DFT results

When BaHfSe3 (Pnma) (start: r²SCAN) is calculated with GW (G0W0@r2SCAN), the calculated band gap is 1.4 eV.

We ran r2SCAN+rVV10 on Lu2SnO4 (C2/c) and found that its density is 8.32 g/cm³, its energy above competing phases is 147 meV/atom and its cohesive energy is 6.51 eV/atom.

We ran the RPA on formation and cohesion (on r2SCAN's orbitals) on AlTiTaO6 (P321) (remark: from hcp Ti) and found that its formation energy by the RPA is -3.19 eV per atom.

We ran r2SCAN meta-GGA on Na2Be2Ni7ScAl12O36 (P3) (remark: the magnetic order is undecided) and found that its net magnetic moment is 0.1 μB per atom.

We ran r2SCAN meta-GGA on a (110)-oriented surface of GeS2 (Fd-3m) and found that its surface energy is 0.3 J/m².

We ran r2SCAN+rVV10 on PtGaTaTe5 (C2/m) and found that its volume is 29 Å³ per atom.

When WOSe (Pbca) is calculated with r2SCAN+rVV10, the formation energy is -1.3 eV per atom.

We ran r2SCAN meta-GGA on Fe2AlB2 (P4/mbm) and found that its volume is 9 Å³ per atom. In experiments on Fe2AlB2 (Cmmm), the volume is 9.28 Å³/atom (diffraction).

When Sc2NbO5 (Pmmn) is calculated with r2SCAN meta-GGA, the net magnetic moment is 0.0 μB per atom.

When RuSi2O6 (P-31m) is calculated with r2SCAN meta-GGA (remark: the magnetic order is undecided), the net magnetic moment is 0.0 μB per atom.

When a (001)-oriented surface of K3Tc2O4F3 (I4/mmm) is calculated with r2SCAN meta-GGA, the ionization potential is 1.6 eV.

When Ni3Pd13Te2 (C2/m) is calculated with r2SCAN meta-GGA, the formation energy is -0.1 eV per atom.